crystal	symmetry	theory	logarithmic volume derivative of the magnetic moment	bulk modulus [GPa]	measured
CuCr2WO8	Cmmm, No. 65	r2SCAN+U	0.59	213	-
Y4CoZn3	P4/mmm, No. 123	r2SCAN meta-GGA	0.92	66.9	-
Hf2TiGa2	P4/mbm, No. 127	r2SCAN meta-GGA	0.83	127	-
Zr5VFe4	P4/mmm, No. 123	r2SCAN meta-GGA	3.08	112	-
Co5Ga4Ge	P4/mmm, No. 123	r2SCAN meta-GGA	2.16	180	-
MnCu6Ga2	C2/m	r2SCAN meta-GGA	0.37	116	-
TaFe2Ni9	P4/mmm	r2SCAN meta-GGA	0.51	221	-
Mn3Ta2O8	I41/a, No. 88	r2SCAN+U	0.08	136	-
Ba2AgRuO6	Pmmn, No. 59	r2SCAN meta-GGA	-2.77	101	-
MnCu2Au2	C2/m, No. 12	r2SCAN meta-GGA	0.29	142	-
NiPt2Zn	P4/mmm, No. 123	r2SCAN meta-GGA	1.02	212	-
GaCr3S6	P3m1	r2SCAN meta-GGA	0.41	76.0	-
Sc3MnB7	Cmcm	r2SCAN meta-GGA	2.72	195	-
C16H22Fe3N2O20P4	P-1, No. 2	r2SCAN+rVV10	-0.11	22.5	-
Zr2Mo3Mn	R-3m	r2SCAN meta-GGA	1.54	166	-
chromium mononitride	I4/m, No. 87	r2SCAN meta-GGA	2.32	88.3	CrN (Pnma): bulk modulus = 243 GPa (zero-pressure modulus from compression)